epsilon-Ag2V4O11 was studied in HSE06 hybrid DFT, where its computed bandgap energy equals 1.89 eV. Experimentally, Ag2V4O11 (C2/m) has a band gap of 2.1 eV (nanostructure, UV-vis absorption).
Within rev-vdW-DF2, EuGe2-type CaSi2 (P-3m1) is found to have a formation energy from the elements of -0.41 eV per atom. When CaSi2 (C12, R-3m) is measured, the formation enthalpy is -151 kJ/mol (298 K).
Within r2SCAN+rVV10, Ho2Sc3Se6 (C2/m) (remark: 4f moments left out) is found to have a net spin moment of 0.00 Bohr magnetons per atom.
Within r2SCAN meta-GGA, Cr1 O6 Sc1 Te1 (P321) is found to have a formation energy from the elements of -2.28 eV per atom.
Within r2SCAN+rVV10, Cu2TiTe3 (C2/m) is found to have a visible light transmission (VLT) at 10 nm film thickness of 31 %, a plasmonic FOM (−Re ε/Im ε) at 1064 nm of 0.00, a power reflection coefficient at 1064 nm of 43 % and a 1064 nm reflectivity contrast between light polarizations of 5 points.
Y3HfN4 (C2/m) was studied in a learned potential, at 300 K with vibrations, on a structure that the potential relaxed and DFT didn't, where its volume at 300 K from a machine-learned potential including vibrational effects equals 13.65 Å3/atom.
Al2WO6 (P42/mnm) (temperature: 300, grain: 20, mass of: W, mass: 96.0) was studied in Boltzmann equation in the hybrid HSE06, with W's mass set to 96, where its mean LTC at 300 K and 20 nm grain size from BTE calculations with the HSE06 hybrid functional after changing one element's atomic mass equals 6.07 W m⁻¹ K⁻¹.
the (001) Al4 Ca2 Ge2 Ni1 surface (I4/mmm) (spin-restricted) was studied in r2SCAN meta-GGA, where its electron work function equals 2.17 eV.
TiFeNi6 (P4/mmm) was studied in r2SCAN meta-GGA, where its formation energy from the elements equals -0.26 eV per atom.
ordered Ga0.25Al0.75N (Cm) was studied in an optimally tuned hybrid with spin-orbit coupling, where its computed bandgap energy equals 5.70 eV. In experiments on Ga0.25Al0.75N (alloy, P63mc), the band gap is 5.2 eV (film, doped, 295 K, photoluminescence).
Al2 Ge2 Tb1 (P-3m1) was studied in vdW-DF-cx, where its ρ equals 5.80 g/cm3, its energy relative to competing phases equals -15 meV/atom and its DOS(EF) equals 0.30 per eV per atom.
Within DFT (PBEsol), the (131) Ge2 Y1 surface (Cmmm) is found to have an E_surf of 0.86 J m-2.